First-principles data

Calculations on TiTaRu2 [P4/mmm] with GGA-PBEsol (remark: without LO-TO splitting) yield a highest Γ-point phonon frequency of 278 cm-1.
Calculations on Na2SnPbI6 [P4/mmm, No. 123] (at p = 6 GPa) with PET-OMAD-S (machine-learned potential) (remark: without LO-TO splitting) yield a highest Γ-point phonon frequency of 184 cm-1.
With DFT-LDA, we obtain for Si3H [P-3m1] (remark: without LO-TO splitting) a highest Γ-point phonon frequency of 2165 cm-1.
Calculations on ordered GeS1.5Se0.5 [P3m1, No. 156] with PBE+D3(BJ) (remark: without LO-TO splitting) yield a highest Γ-point phonon frequency of 388 cm-1.
Calculations on ordered Ti0.5Zr0.5O2 [Cmmm, No. 65] with GGA-PBEsol (remark: without LO-TO splitting) yield a highest Γ-point phonon frequency of 788 cm-1. Measurements on Ti0.5Zr0.5O2 (zirconium titanate, Zr/Ti disordered, Pbcn) find a highest zone-centre phonon of 790 cm⁻¹ (powder, Raman spectroscopy).
Calculations on wurtzite InSb [P63mc] (-1% biaxial strain in the (0001) plane) with GGA-PBEsol (remark: without LO-TO splitting) yield a highest Γ-point phonon frequency of 179 cm-1. Experimentally, unstrained InSb (zincblende, F-43m) has a highest zone-centre phonon of 179.6 cm⁻¹ (300 K, polarized micro-Raman).
Calculations on ordered Mg0.5Cd0.25Zn0.25Se [P4/mmm, No. 123] with SevenNet-l3i5 (machine-learned potential) (remark: without LO-TO splitting) yield a highest Γ-point phonon frequency of 184 cm-1.
Calculations on Hg2ZnS2Se [P3m1] with Stillinger-Weber (force field) (remark: without LO-TO splitting) yield a highest Γ-point phonon frequency of 420 cm-1.
Calculations on WO3 (tungsten trioxide) [P-42_1m, No. 113] with MACE-MPA-0 (machine-learned potential) (remark: without LO-TO splitting) yield a highest Γ-point phonon frequency of 977 cm-1.
Calculations on Zn3SeTe2 [Immm, No. 71] with PET-OMat-S (machine-learned potential) (remark: without LO-TO splitting) yield a highest Γ-point phonon frequency of 128 cm-1.
Calculations on HfTi4N5 [I4/m] with GFN1-xTB (tight binding) (remark: without LO-TO splitting) yield a highest Γ-point phonon frequency of 501 cm-1.
Calculations on rock salt lanthanum monotelluride with GGA-PBEsol (remark: without LO-TO splitting) yield a highest Γ-point phonon frequency of 156 cm-1.